r2SCAN+U gives MnO2 (space group Pbcn, orthorhombic) a site magnetic moment (max.) of 2.51 μB, a volume magnetization μ0M of 0.00 T and an energy gain of the FM state over the most stable alternative spin configuration of -12.7 meV per magnetic atom. As measured, MnO2 (rutile, P42/mnm) has an ordered moment of 2.34 μB (for Mn, neutron scattering). DFT (PBEsol) predicts that Ti2Fe3Si (space group P63/mmc) has a site magnetic moment (max.) of 1.43 μB, a volume magnetization μ0M of 0.56 T, a Fermi-level spin polarization magnitude of 14 % and an energy gain of the FM state over the most stable alternative spin configuration of 6 meV per magnetic atom. r2SCAN+rVV10 predicts that CrVTe4 (space group P2/m, monoclinic) has a site magnetic moment (max.) of 3.43 μB, a volume magnetization μ0M of 0.00 T, a Fermi-level spin polarization magnitude of 0.00 % and an energy gain of the FM state over the most stable alternative spin configuration of -36 meV per magnetic atom. DFT (PBEsol) predicts that Zr2TaFe6 (space group P-3m1) has a site magnetic moment (max.) of 1.66 μB, a volume magnetization μ0M of 0.82 T, a Fermi-level spin polarization magnitude of 32 % and an energy gain of the FM state over the most stable alternative spin configuration of 7 meV per magnetic atom.